{"formula": "In1 Mn5 Nd1", "sg": "C2/m, No. 12", "xc": "DFT-PBE", "a [Å]": 8.852, "unit-cell parameter b [Å]": 5.101, "lattice parameter c [Å]": 10.61, "cell angle beta (conventional cell) [degrees]": 105.4}
{"formula": "grattarolaite (Fe3PO7)", "sg": "R3m", "xc": "PET-OMat-S (machine-learned potential)", "remark": "not the ground state; without LO-TO splitting", "highest-frequency Γ mode without LO–TO splitting [cm-1]": 1028}
{"formula": "cubic SrNbO₃", "case": "biaxially strained by -1.2% in the (001) plane", "xc": "DFT-PBEsol", "remark": "doubtful: the k-mesh, or the interpolation on it, may be too coarse", "total density of states (TDOS) at EF [states/eV per atom]": 0.236}
{"formula": "As2 Sc2 Se2 Zr1", "sg": "Pmmm, No. 47", "xc": "DFT-r2SCAN", "density of states N(E) averaged over approximately EF ± 0.2 eV [states/eV per atom]": 0.360}
{"formula": "orthorhombic nickel germanide", "sg": "Pnma, No. 62", "case": "+2% uniaxial deformation along [010]", "experimental value": "NiGe (Pnma): a = 5.381, b = 3.428, c = 5.811 Å (diffraction, on the paper's own axes)", "xc": "DFT-PBE", "a [Å]": 5.357, "unit-cell parameter b [Å]": 3.551, "lattice parameter c [Å]": 5.805, "crystallographic density Dx [g/cm^3]": 7.900, "nearest-neighbor distance averaged over all atoms [Å]": 2.356, "shortest center-to-vertex distance in the Ni coordination polyhedron [Å]": 2.356}
{"formula": "Al1 B1 P1 Sb1", "sg": "Pmm2, No. 25", "xc": "DFT-PBE", "mean atomic volume [Å^3/atom]": 19}
{"formula": "Ge1 Si1 V1 Zr1", "sg": "Pmm2, No. 25", "case": "P = 2.5 GPa", "xc": "DFT-PBEsol", "density of states N(E) averaged over approximately EF ± 0.2 eV [states/eV per atom]": 0.542}
{"formula": "LiF", "sg": "Fm-3m", "experimental value": "bulk modulus = 67.1 GPa (NaCl structure, 298 K, adiabatic)", "xc": "PET-OMAD-S (machine-learned potential)", "B0 [GPa]": 86}
{"formula": "ordered Cd₀.₅Zn₀.₅Te", "sg": "P4̄m2, No. 115", "case": "-1.6% uniaxial deformation along [001]", "xc": "Stillinger-Weber (force field)", "energy difference ΔE with respect to the unstrained lattice [meV/atom]": 1.092, "uniaxial stress (tension positive) [GPa]": -0.697}
{"formula": "Na1 Nb1 O2", "sg": "P6₃/mmc, No. 194", "xc": "DFT-PBE", "c33 [GPa]": 248.4, "c44 [GPa]": 71.76}
{"formula": "Sn3SiGe4", "sg": "R3", "case": "+1% biaxial strain in the (0001) plane", "xc": "DFT-r2SCAN", "relative change in the (0001) interplanar spacing [%]": -0.673}
{"formula": "As7 B4 In3", "sg": "Cm, No. 8", "case": "P = 2 GPa", "xc": "r2SCAN+rVV10", "theoretical band gap [eV]": 0.0}